Computed values

DFT-LDA gives Fe3Al2Si in P-3m1 (remark: doubtful) a mean atomic volume of 10.6 Å³/atom.
r2SCAN+rVV10 predicts that Ag6Cu2Zn in Fmmm has a mean atomic volume of 15.3 Å³/atom.
SevenNet-l3i5 (machine-learned potential) gives CsErCdTe3 in Cmcm (uniaxial strain ε = +1.5% along [001]) a mean atomic volume of 39.3 Å³/atom. Experiment gives unstrained CsErCdTe3 (Cmcm) a volume of 36.59 Å³/atom (293 K, diffraction).
TPSS predicts that BaAg2As2 in I4/mmm has a mean atomic volume of 23.4 Å³/atom. As measured, it has a volume of 23.02 Å³/atom (295 K, diffraction).
DFT (PBEsol) predicts that CsMgAlP2 in C2/m has a mean atomic volume of 27.0 Å³/atom.
r2SCAN meta-GGA predicts that NiAg2Cu4 in R3m has a mean atomic volume of 13.1 Å³/atom.
r2SCAN meta-GGA predicts that CoNi2Cd in P4/mmm has a mean atomic volume of 12.8 Å³/atom.
PET-OMat-S (machine-learned potential) predicts that Ru3CuAl4 in Cmmm has a mean atomic volume of 13.6 Å³/atom.
DFT (PBEsol) gives Cu3AsS4 in P-43m (uniaxial strain ε = +2% along [001]) a mean atomic volume of 17.9 Å³/atom. When unstrained Cu3AsS4 (Pmn21) is measured, the volume is 18.37 Å³/atom (diffraction).
PET-OMat-S (machine-learned potential) gives CoPdNi5 in Imm2 a mean atomic volume of 11.5 Å³/atom.
r2SCAN meta-GGA gives Ta4IrCu3 in Pmmm a mean atomic volume of 15.0 Å³/atom.
r2SCAN meta-GGA gives NaHg2InS4 in Cm a mean atomic volume of 26.4 Å³/atom.
HSE06 hybrid DFT gives Pd3Co2AgIn2 in R3m (remark: doubtful) a mean atomic volume of 16.3 Å³/atom.
MS1 gives Pb3Si3N8 in P-6 a mean atomic volume of 13.9 Å³/atom.
SCAN gives TaPt in Pm-3m a mean atomic volume of 16.3 Å³/atom.
r2SCAN+D3(BJ) gives Mo3NbSe8 in P-6m2 a mean atomic volume of 20.8 Å³/atom.
AM05 predicts that Ba2ZnF6 in I4/mmm ((110) biaxial strain, ε = -2%) has a mean atomic volume of 14.5 Å³/atom.
HSE06 hybrid DFT predicts that WAu3 in Pmmn has a mean atomic volume of 16.8 Å³/atom.
DFT (PBEsol) gives SrPdCu4 in P-6m2 ((0001) biaxial strain, ε = +1.5%) a mean atomic volume of 16.1 Å³/atom.
MACE-MPA-0+D3(BJ) (machine-learned potential) gives C20Br14N4 in P-1 (under 3 GPa pressure) a mean atomic volume of 17.8 Å³/atom.
DFT (PBEsol) gives GdScCu4 in Pmma a mean atomic volume of 16.2 Å³/atom.
r2SCAN+D3(BJ) predicts that AuSbO2 in R-3m has a mean atomic volume of 16.0 Å³/atom.
MACE-MPA-0 (machine-learned potential) predicts that K2NiCl5 in I4mm has a mean atomic volume of 28.8 Å³/atom.
PET-OMat-S (machine-learned potential) gives dinickel germanide in P-62m ((0001) biaxial strain, ε = +2%) a mean atomic volume of 12.1 Å³/atom.
r2SCAN meta-GGA gives Nb4Ir3Pt in P2/m (under 2.5 GPa pressure) a mean atomic volume of 15.8 Å³/atom.
HSE06 hybrid DFT predicts that PbTi2SnO6 in Fm-3m (under 2 GPa pressure) has a mean atomic volume of 11.9 Å³/atom.
DFT (PBEsol) predicts that tungstic oxide in P6/mmm has a mean atomic volume of 10.7 Å³/atom. In the lab, WO3 (P21/c) shows a volume of 13.22 Å³/atom (diffraction).
MACE-MPA-0 (machine-learned potential) gives BaMg2Au2 in I4/mmm a mean atomic volume of 25.8 Å³/atom.
SevenNet-0 (machine-learned potential) gives V2CuZn in Ama2 a mean atomic volume of 13.4 Å³/atom.
MACE-MPA-0+D3(BJ) (machine-learned potential) gives ZnAc2O4 in I4/mmm a mean atomic volume of 14.4 Å³/atom.
MACE-MPA-0 (machine-learned potential) predicts that Nb5Mo in P4/mmm has a mean atomic volume of 17.8 Å³/atom.
r2SCAN meta-GGA predicts that Fe3Ni7 in C2/m (+3% biaxial strain in the (001) plane) has a mean atomic volume of 11.4 Å³/atom.